DFT results

DFT-PBEsol gives B19 TiAu in #51 (remark: without LO-TO splitting) a highest zone-center phonon of 228 cm⁻¹.

PET-OMAD-S (machine-learned potential) predicts that Sr3Ga2SnPb in Imm2 (on the lattice of Sr3Ga2SnGe) (remark: without LO-TO splitting) has a highest zone-center phonon of 269 cm⁻¹.

DFT-r2SCAN gives TaNi5 in F-43m (remark: without LO-TO splitting) a highest zone-center phonon of 461 cm⁻¹.

DFT-r2SCAN predicts that lithium strontium antimonide (Li$_{4}$SrSb$_{2}$) in #166 (shear strain of +1.5% between the [1$\bar{1}$00] and [0001] directions) (remark: without LO-TO splitting) has a highest zone-center phonon of 388 cm⁻¹.

DFT-HSE06 predicts that hexagonal zirconium(II) oxide in #189 ([1$\bar{1}$00] axis strained uniaxially by -0.8%) (remark: without LO-TO splitting) has a highest zone-center phonon of 542 cm⁻¹.

DFT-PBEsol gives PbGeSi3 in R3m (on the lattice of SnGeSi3) (remark: without LO-TO splitting) a highest zone-center phonon of 471 cm⁻¹.

DFT-PBEsol predicts that intermetallic TiTa$_{4}$ in #166 ((0001)-plane biaxial strain: -3.6%) (remark: without LO-TO splitting) has a highest zone-center phonon of 201 cm⁻¹.

PET-OMat-S (machine-learned potential) gives BaSrCo$_{2}$Ga$_{2}$Sn$_{4}$ in #38 (constrained to the BaSrPt$_{2}$Ga$_{2}$Sn$_{4}$ lattice) (remark: without LO-TO splitting) a highest zone-center phonon of 222 cm⁻¹.

EAM (force field) predicts that TaMo5 in P2/m (+1% uniaxial strain along [100]) (remark: without LO-TO splitting) has a highest zone-center phonon of 274 cm⁻¹.

EAM (force field) predicts that intermetallic TaNi in #123 (constrained to the TaPt lattice) (remark: doubtful: it relaxed to a cell whose proportions differ from the given one's by over 8%; without LO-TO splitting) has a highest zone-center phonon of 114 cm⁻¹.

DFT-PBEsol gives intermetallic La$_{2}$CoRh$_{2}$Ni in #12 ([010] axis strained uniaxially by +0.8%) (remark: without LO-TO splitting) a highest zone-center phonon of 246 cm⁻¹.

In the lab, K2WO4 (C2/m) shows a highest zone-centre phonon of 927 cm⁻¹ (powder, Raman spectroscopy). HSE12 predicts that potassium orthotungstate (K$_{2}$WO$_{4}$) in #121 (remark: without LO-TO splitting) has a highest zone-center phonon of 971 cm⁻¹.